Simulation summary

1. Hg7STe6 (No. 119), neutral V_Hg (site 1 of 4), 28-atom simulation cell: LDA maximum site-projected spin moment 0.000 μ_B
2. PtAg3 (C2/m), (010) surface, 8.5 Å film: HSE06 E_vac − EF 4.4 eV
3. Ta2Ti2Cu3 (No. 156): LDA density of states N(E) averaged over approximately EF ± 0.4 eV 1.004 states/eV per atom, ΔE_mix vs. P6/mmm Ta4Cu3 and P6/mmm Ti4Cu3 -5.270 meV per atom
4. Ta2WMo2S10 (No. 8): r2SCAN (remark: doubtful: it includes the strain energy of another functional's geometry) formation enthalpy -1.1 eV atom⁻¹
5. Bi2Pd (Pa-3), neutral Pd-on-Bi antisite, 24-atom cell, Bi-rich: r2SCAN energy of formation 1.5 eV
6. Zr8N2O3 (C2/m), (110) surface, 11.0 Å film: HSE06 computed bandgap energy 0.0 eV
7. RbEuAsS3 (No. 14), Sr_Rb, 1 of 4 replaced: PBEsol computed largest gap near EF 0.522 eV, computed highest occupied to lowest unoccupied eigenvalue gap 0.000 eV [measured: undoped RbEuAsS3 (P21/c): band gap 2.0 eV]
8. CaLaRu2Sn2 (No. 99): r2SCAN density of states N(E) averaged over approximately EF ± 0.4 eV 0.532 states/eV per atom
9. CaPdBi(100) surface (No. 62), 3.7 Å thin film: HSE06 (remark: doubtful: it includes the strain energy of another functional's geometry) surface energy per unit area 0.8 J m⁻²
10. In5GaP3As3 (Cm): HSE06 computed largest gap near EF 0.903 eV, computed highest occupied to lowest unoccupied eigenvalue gap 0.903 eV
11. Nb3SiC (No. 63), N_C, 1 of 6 replaced: LDA density of states N(E) averaged over approximately EF ± 0.4 eV 0.456 states/eV per atom
12. Ta2Nb3C4 (No. 12), neutral Nb_Ta, 27-atom simulation cell: r2SCAN density of states N(E) averaged over approximately EF ± 0.4 eV 0.315 states/eV per atom
13. Mg2Ga2Al3(010) surface (No. 12), 10.1 Å thin film: HSE06 E_vac − EF 4.3 eV
14. Sr2Ca2Mg (I4/mmm), (100) surface, 6.2 Å film: r2SCAN density of states N(E) averaged over approximately EF ± 0.2 eV 1.252 states/eV per atom
15. NaLi3B4C4 (No. 187): LAK cell volume per atom 8 Å^3/atom
16. Ca3CuIn3Si2 (No. 189): PBEsol density of states N(E) averaged over approximately EF ± 0.2 eV 0.256 states/eV per atom, Voigt–Reuss–Hill shear modulus 42.45 GPa, Hill-averaged Young's modulus 103.0 GPa, elastic stiffness c11 110.5 GPa, elastic stiffness c12 39.53 GPa, elastic stiffness c13 31.24 GPa
17. AlSiTe (No. 166), 2D slab, number of layers: 1: LDA computed bandgap energy 1.5 eV
18. CeY3S6(010) surface (No. 11), 3.9 Å thin film: PBEsol ionisation energy 3.9 eV
19. Li2BaCaP2(11-20) surface (No. 164), 6.6 Å thin film: sX-LDA computed bandgap energy 1.0 eV
20. monoclinic HfO2 (No. 14), Mg_Hf, 25% Mg substitution: rev-vdW-DF2 M_tot per cell 1.999 μ_B, maximum site-projected spin moment 0.523 μ_B
21. RbCo3O6, film with its surfaces parallel to the (010) planes, film thickness ~13 Å, plane indexed on the ordered lattice, Ir replacing the outermost Co atoms: PBEsol E_vac − EF 4.6 eV
22. Sc3AsS2 (No. 12), P_As, 1 of 5 replaced: HSE06 density of states N(E) averaged over approximately EF ± 0.4 eV 0.351 states/eV per atom
23. Ag5Sn(100) surface (No. 65), 8.4 Å thin film: EV93 density of states N(E) averaged over approximately EF ± 0.2 eV 0.292 states/eV per atom
24. YCuMoWO8 (P1): r2SCAN avg. distance from Mo to its 6 NNs 1.966 Å